DFT results

1. Ni3Ti-type TiPt3, (10-10) in-plane biaxial strain of +1%: PBEsol volume 15.0 Å³ per atom [experiment: unstrained TiPt3 (P-3m1): volume = 14.61 Å³/atom (diffraction)]
2. Fe5Ga [Cmmm, no. 65]: r²SCAN lattice constant a 3.976 Å, lattice constant b 11.89 Å, lattice constant c 3.067 Å, density 7.995 g/cm³, mean distance to the nearest neighbour 2.487 Å
3. CaTi2In4 [I4/mmm, no. 139]: PBEsol+DMFT largest lasting moment of a d shell in the paramagnet 0.494 μB, largest instantaneous moment of a d shell 1.740 μB, mass enhancement of the quasiparticles 1.347
4. Hf3Zr6Ti3Fe2Se4 [P31m, no. 157], at 6 gigapascals: r2SCAN+rVV10 density of states within about 0.4 eV of the Fermi level 0.688 states/eV per atom
5. ScTiMn4 [P4/mmm, no. 123]: PBEsol density of states within about 0.2 eV of the Fermi level 1.036 states/eV per atom, spin polarisation near the Fermi level 15.20 %, largest spin moment on one atom 0.946 μB
6. BaSrFeSbO6 [F-43m, no. 216]: PBEsol energy of formation -2.13 eV per atom
7. LaAsO3 [R3m, no. 160], using the LuAsO3 cell parameters: HSE06 computed band gap 5.04 eV
8. TiOF2 [C2/c, no. 15], using the VOF2 cell parameters: PBEsol+DMFT largest lasting moment of a d shell in the paramagnet 0.035 μB, largest instantaneous moment of a d shell 1.093 μB
9. VZnGa2 [I-4m2, no. 119], uniaxial strain ε = -1.2% along [001]: PBEsol density of states within about 0.2 eV of the Fermi level 0.522 states/eV per atom, mean Fermi velocity 3.490 10⁵ m/s, energy relative to the unstrained cell 1.429 meV/atom, uniaxial stress, positive in tension -2.563 GPa
10. LaRhNiSnSb [P4/nmm, no. 129], (100) in-plane biaxial strain of -1%: PBEsol volume 19.9 Å³ per atom
11. La3ScTi5Ga6 [F222, no. 22]: PBEsol density of states within about 0.4 eV of the Fermi level 1.115 states/eV per atom, spin polarisation near the Fermi level 4.75 %, largest spin moment on one atom 0.672 μB
12. MgRu2CoC [P4/mmm, no. 123]: PBEsol+DMFT largest lasting moment of a d shell in the paramagnet 0.510 μB, largest instantaneous moment of a d shell 1.508 μB, mass enhancement of the quasiparticles 1.556